{"compound": "YNbO4", "space_group": "Cmmm, no. 65", "measured": "YNbO4 (C2/c): volume = 12.36 Å³/atom (diffraction)", "method": "r²SCAN+D3(BJ)", "volume [Å³/atom]": 13}
{"compound": "MgLaCuP2", "space_group": "P3m1, no. 156", "system": "biaxial ε_∥ = -2.4%, (11-20) plane", "method": "r²SCANh+SOC", "volume [Å³/atom]": 20}